Simulation summary

| Compound | Symmetry | System | Theory | Remark | Result | experiment |
|---|---|---|---|---|---|---|
| trigonal ordered TaGe$_{0.5}$Sn$_{0.5}$ | No. 156 | - | PBEsol | - | lowest optical phonon at the zone centre (negative if imaginary) 108.7 cm⁻¹ | - |
| tetragonal AlGa$_{2}$O$_{6}$Sc | No. 123 | - | MACE-MPA-0 (machine-learned potential) | without LO-TO splitting | highest zone-center phonon 756 cm-1 | - |
| trigonal Fe$_{2}$MnNi$_{9}$ | No. 164 | - | PBEsol | - | density of states within about 0.4 eV of the Fermi level 0.828 states/eV per atom; spin polarisation near the Fermi level -33.19 %; largest spin moment on one atom 3.084 μB | - |
| zinc-blende BiGa | - | (110) in-plane biaxial strain of -3%, no out-of-plane cell relaxation | PBE | - | density of states within about 0.2 eV of the Fermi level 0.107 states/eV per atom; energy relative to the unstrained cell 17.42 meV/atom; mean in-plane stress, positive in tension -2.875 GPa | - |
| La4FeRu3Si4 | I-42m | - | SevenNet-l3i5 (machine-learned potential) | - | shear modulus (Hill average) 29.63 GPa; Young's modulus (Hill average) 77.28 GPa; elastic constant C11 169.7 GPa; elastic constant C12 49.44 GPa; elastic constant C13 41.07 GPa; elastic constant C33 62.67 GPa | - |
| orthorhombic O$_{5}$VW | No. 31 | (001) biaxial strain, ε = -1.2% | MACE-MPA-0 (machine-learned potential) | - | volume 13 Å³/atom | - |
| Ta2NbN3 | Imm2 | -1.2% biaxial strain in the (001) plane | PBE | - | density of states within about 0.4 eV of the Fermi level 0.115 states/eV per atom | - |
| ZrWMo2N4 | P2/m | +2% biaxial strain in the (010) plane | PBE | - | volume 11 Å³/atom | - |
| Ta8Nb2C5 | C2/m | +3% uniaxial strain along [100] | revPBE | - | density of states within about 0.4 eV of the Fermi level 0.331 states/eV per atom | - |
| Ti2NTe | Pmm2, No. 25 | with the lattice vectors of Hf2NTe | LAK | - | density of states within about 0.2 eV of the Fermi level 0.469 states/eV per atom; spin polarisation near the Fermi level -3.61 %; largest spin moment on one atom 0.748 μB | - |
| hexagonal MnS | No. 194 | under +3.38% shear between [1$\bar{1}$00] and [0001] | PBE | - | density of states at the Fermi level 0.026 states/eV per atom; largest spin moment on one atom 3.877 μB; energy relative to the unstrained cell 1.875 meV/atom; shear stress 1.095 GPa | unstrained MnS (α, Fm-3m): ordered moment = 5 μB (for Mn, low temperature, neutron diffraction) |
| tetragonal AlBiO$_{3}$ | No. 140 | same cell size and shape as LuAlO$_{3}$ | PBE | - | calculated smallest direct gap 1.800 eV | - |
| tetragonal IrZr$_{2}$ | No. 140 | - | LDA | - | volume 19 Å³/atom | - |
| rhombohedral Ga$_{2}$InO$_{6}$Sc | No. 146 | (0001) biaxial strain, ε = -1.5% | PET-MAD-S 1.6 (machine-learned potential) | - | energy relative to the unstrained cell 6.557 meV/atom; mean in-plane stress, positive in tension -6.499 GPa | - |
| WC-type MoN | - | uniaxial [1$\bar{1}$00] strain of -1% | PET-MAD-S 1.6 (machine-learned potential) | - | volume 10 Å³/atom | unstrained MoN (P63mc): volume = 10.01 Å³/atom (diffraction) |
| rhombohedral ordered In$_{0.4}$Ga$_{0.6}$N | No. 160 | - | GFN1-xTB (tight binding) | without LO-TO splitting | highest zone-center phonon 502 cm-1 | - |